{"compound": "hexagonal BaPtO3 (barium platinate)", "space_group": "#194", "method": "TPSS", "E_f [eV per atom]": -1.55}
{"compound": "orthorhombic ordered Zn0.5Hg0.5S0.25Se0.5Te0.25", "space_group": "#38", "system": "cell parameters taken from Zn2Cd2SSe2Te", "method": "B1WC", "remark": "doubtful: the gap is so narrow that the bands may be crossed or inverted", "theoretical lowest direct bandgap [eV]": 0.050}
{"compound": "Pb5Se2I6", "space_group": "C2/m", "method": "SCAN", "theoretical energy band gap [eV]": 1.81}
{"compound": "tetragonal Rb2SrCdSb2", "space_group": "#115", "system": "cell parameters taken from Rb2SrCdAs2", "method": "HSE06", "theoretical energy band gap [eV]": 1.49}
{"compound": "orthorhombic Au3Cu", "space_group": "#59", "system": "under biaxial strain of +1.6% in the (001) plane, other dimensions fixed", "method": "EAM (force field)", "ΔE vs. the undeformed cell [meV atom⁻¹]": 8.974, "⟨σ∥⟩ (tension positive) [GPa]": 5.558}
{"compound": "β-vanadia", "system": "biaxially strained by +1% in the (001) plane", "method": "vdW-DF-C09", "theoretical lowest direct bandgap [eV]": 1.732, "measured": "unstrained V2O5 (Pmmn): smallest direct gap 2.3 eV (powder, diffuse reflectance)"}
{"compound": "rhombohedral Sb2O3 (diantimony trioxide)", "space_group": "#167", "method": "r2SCAN", "E_f [eV per atom]": -1.28, "measured": "Sb4O6 (solid I): formation enthalpy -1417.1 kJ/mol (298 K)"}
{"compound": "orthorhombic Nb3Pd4Si4", "space_group": "#71", "system": "cell parameters taken from Zr3Pd4Si4", "method": "OFR2", "electronic DOS in a window of about ±0.4 eV centered on the Fermi energy [states/eV per atom]": 0.588}